Calculated properties

When tetragonal rubidium hexabromotellurate(IV) (I4/m) is calculated with r²SCAN+rVV10, the calculated electronic band gap is 2.1 eV. Measurements on Rb2TeBr6 (Fm-3m) find an optical gap of 2.07 eV (powder, UV-visible absorption edge).
When V_{O} in Ba1 Li2 O2 (Pnma) is calculated with the study of a defect in DD-RSH-CAM (on r²SCAN's structures), the anion vacancy donor level below the conduction band minimum (DD-RSH-CAM) is 1.39 eV and the deepest defect level from the nearest band edge (DD-RSH-CAM) is 2.58 eV.
When interstitial H in KLuCdTe3 (Cmcm) is calculated with the study of a defect (r²SCAN+rVV10, against HSE06's band edges), the defect formation energy at mid-gap under the most favorable growth conditions is 1.79 eV and the formation energy of H_i⁺ at the VBM is 1.12 eV.
When Si: the Si(001) surface with 1 As, 1 P and 3 H added, structure 780da6 is calculated with PBEsol, the energy relative to the starting structure is 1.51 eV.
We ran r²SCAN+rVV10 on the (101) surface of rammelsbergite (NiAs2) (Pnnm) (no spin) and found that its vacuum work function is 5.1 eV.
We ran r²SCAN on As6 O25 Si5 (R-3) and found that its magnetization M is 0.0 Bohr magnetons per atom.
When LiNi2P2 (I4/mmm) is calculated with GGA-PBE, the mass per unit volume is 4.72 g/cm3, the decomposition energy (negative if stable) is -12 meV/atom, the cohesion energy is 4.24 eV/atom and the total DOS at the Fermi energy is 0.51 per eV per atom.
When I7 Rb1 (P2₁/c) (spin-restricted) is calculated with r²SCAN+rVV10, the mean atomic volume is 45 Å^3/atom.